## hexagonal lithium zinc arsenide (LiZnAs) [#194]
GGA-PBEsol results
formation energy: -0.4 eV/atom

## orthorhombic ordered In$_{0.75}$Al$_{0.25}$N [#38]
PET-OMat-S+D3(BJ) (machine-learned potential) results
mean lattice thermal conductivity at 300 K: 66.14 W/(m K)
mean lattice thermal conductivity at 300 K with a single isotope of each element: 66.76 W/(m K)

## rhombohedral Ca$_{2}$Zn$_{3}$O$_{5}$ [#166]
GGA-PBEsol results
volume: 11 Å³/atom

## hexagonal SnWS$_{4}$ [#187]
r2SCAN+D3(BJ) results
lowest optical phonon at the zone centre (negative if imaginary): -27.09 cm⁻¹

## orthorhombic Ni$_{5}$Al [#65]
HSE results
remark: doubtful
formation energy: -0.3 eV/atom

## orthorhombic Zn$_{3}$Y$_{6}$Al$_{2}$In [#71]
vdW-DF2 results
remark: doubtful: it includes the strain energy of another functional's geometry
formation energy: -0.4 eV/atom

## Hf2BSe [R3m]
GGA-PBEsol results
resistivity at 300 K: 32 μΩ cm

## orthorhombic cesium lead tribromide, -0.8% axial strain in the [001] direction
vdW-DF3-opt2 results
energy relative to the unstrained cell: 0.165 meV/atom
uniaxial stress, positive in tension: -0.175 GPa

## cubic VPt$_{2}$Al [#225]
HSE results
remark: doubtful: it includes the strain energy of another functional's geometry
formation energy: -0.9 eV/atom

## Sr2Ca2Zn2P2BiSb [Cm]
HSE results
calculated band gap: 0.7 eV

## CdZnO2 [P-4m2]
PET-OMAD-S (machine-learned potential) results
remark: without LO-TO splitting
highest zone-center phonon: 491 cm-1

## tetragonal CaWS$_{4}$ [#88]
vdW-DF3-opt1 results
formation energy: -1.1 eV/atom

## TiNbVBi [I4/mmm], +1% biaxial strain in the (100) plane, other dimensions held
GGA-PBEsol results
remark: without LO-TO splitting
highest zone-center phonon: 244 cm-1

## SrMnGe [P4/nmm], -2% uniaxial strain along [001]
GGA-PBEsol results
density of states within about 0.2 eV of the Fermi level: 0.687 states/eV per atom
spin polarisation near the Fermi level: -33.84 %
largest spin moment on one atom: 2.290 μB
energy relative to the unstrained cell: 0.887 meV/atom
uniaxial stress, positive in tension: -0.580 GPa
lab value: unstrained SrMnGe (P4/nmm): ordered moment = 3.29 μB (for Mn, at a low temperature, by neutron diffraction)

## trigonal GeSi$_{5}$C$_{6}$ [#157]
PET-MAD-S 1.6 (machine-learned potential) results
formation energy: -0.2 eV/atom

## Zr6Cr3NiIr2 [Cmmm]
TM results
magnetic moment: 0.3 μB/atom

## Rb3NbO4 [Imm2]
AM05 results
calculated smallest direct gap: 3.163 eV

## tetragonal CoNi$_{3}$Te$_{4}$O$_{4}$ [#107]
r²SCAN results
remark: doubtful: the cell and its end members may not have kept one structure
energy of mixing from NiTeO and CoTeO in the P4/nmm structure: -37.11 meV/atom

## Y2CF2 [P-3m1]
r2SCAN+D3(BJ)-ATM results
remark: without LO-TO splitting
highest zone-center phonon: 553 cm-1

## Cu6SnSb [Fm-3m]
PET-OMat-S (machine-learned potential) results
remark: without LO-TO splitting
highest zone-center phonon: 199 cm-1

## SiGe [Imm2], -0.8% biaxial strain in the (001) plane
PET-OMat-S (machine-learned potential) results
remark: without LO-TO splitting
highest zone-center phonon: 446 cm-1
lab value: Si0.5Ge0.5 (diamond-type random alloy, Fd-3m): highest zone-centre phonon = 490 cm⁻¹ (film, 300 K, Raman scattering)

## monoclinic Al$_{4}$GeO$_{8}$ [#12], -1% axial strain in the [100] direction
GGA-PBEsol results
lowest optical phonon at the zone centre (negative if imaginary): 167.4 cm⁻¹
mean electronic relative permittivity: 3.265
long-wavelength refractive index (mean over directions): 1.807

## HfTiZnIn [P4mm]
r²SCAN results
formation energy: -0.2 eV/atom

## monoclinic Mo$_{2}$ReSSe$_{5}$ [#8], -1.6% (001) biaxial strain
HSE06+D3(BJ) results
density of states within about 0.2 eV of the Fermi level: 0.276 states/eV per atom
energy relative to the unstrained cell: 5.952 meV/atom
mean in-plane stress, positive in tension: -3.455 GPa